Calculated properties

Compound; Symmetry; System; Functional; Result; experiment
AuInSn; P42/mmc; -; r²SCAN; "theoretical density 9.762 g/cm3; average nearest-neighbour interatomic distance 2.876 Å; lattice constant a 4.655 Å; c-axis length 6.759 Å; shortest distance between gold and a neighbouring atom 2.876 Å"; -
CsAgS; P63/mmc; -; HSE06; "theoretical density 5.047 g/cm3; average nearest-neighbour interatomic distance 2.930 Å; lattice constant a 4.427 Å; c-axis length 10.58 Å; Cs-site bond length averaged over the 12 nearest neighbours 3.678 Å"; -
CaPd3Au2; P6/mmm; -; r²SCAN; "theoretical density 11.01 g/cm3; average nearest-neighbour interatomic distance 2.780 Å; lattice constant a 5.388 Å; c-axis length 4.520 Å; Ca-site bond length averaged over the 18 nearest neighbours 3.381 Å"; -
LiGaSeS; I212121; -; r²SCAN; "theoretical density 3.611 g/cm3; average nearest-neighbour interatomic distance 2.360 Å; lattice constant a 5.657 Å; b-axis length 5.787 Å; c-axis length 10.54 Å; S–neighbour distance averaged over the 4 closest atoms 2.372 Å"; -
Li4BaSb2; R-3m; -; r²SCAN; "theoretical density 3.904 g/cm3; average nearest-neighbour interatomic distance 2.910 Å; lattice constant a 4.774 Å; c-axis length 26.42 Å; Sb-site bond length averaged over the 7 nearest neighbours 2.892 Å"; -
CsCuTe; P-6m2; -; r²SCAN; "theoretical density 5.328 g/cm3; average nearest-neighbour interatomic distance 3.022 Å; lattice constant a 4.485 Å; c-axis length 5.799 Å; Cs-site bond length averaged over the 12 nearest neighbours 3.887 Å"; -
MAX-phase Ti2GaN; -; -; r²SCAN; "theoretical density 5.782 g/cm3; average nearest-neighbour interatomic distance 2.252 Å; lattice constant a 2.997 Å; c-axis length 13.25 Å; Ga-site bond length averaged over the 12 nearest neighbours 2.882 Å"; density = 5.73 g/cm³ (hexagonal, calculated from lattice parameters), a = 3 Å
Ba2Ag3Ga; Pmm2; -; r²SCAN; "theoretical density 6.307 g/cm3; average nearest-neighbour interatomic distance 2.972 Å; lattice constant a 4.421 Å; b-axis length 4.823 Å; c-axis length 8.249 Å; Ag-site bond length averaged over the 3 nearest neighbours 2.798 Å"; -
MoTa2W3; P-3m1; -; r²SCAN; "theoretical density 17.01 g/cm3; average nearest-neighbour interatomic distance 2.763 Å; lattice constant a 4.522 Å; c-axis length 5.563 Å; Mo-site bond length averaged over the 8 nearest neighbours 2.770 Å"; -
Mg2Sc2Cu; I4/mmm; -1.5% [100] uniaxial strain; r²SCAN; "theoretical density 3.259 g/cm3; average nearest-neighbour interatomic distance 2.905 Å; shortest Mg–X distance (X in the first shell) 3.091 Å; longest Mg–neighbour distance in the first coordination sphere 3.272 Å"; -
GaSn; P-6m2; -; r²SCAN; "theoretical density 6.753 g/cm3; average nearest-neighbour interatomic distance 3.189 Å; lattice constant a 3.210 Å; c-axis length 5.191 Å; Ga-site bond length averaged over the 12 nearest neighbours 3.200 Å"; -
PbGeO4; P21/c; -; r²SCAN; "theoretical density 8.966 g/cm3; average nearest-neighbour interatomic distance 1.918 Å; lattice constant a 5.059 Å; b-axis length 4.966 Å; c-axis length 5.090 Å; β (conventional cell) 95.07 degrees"; -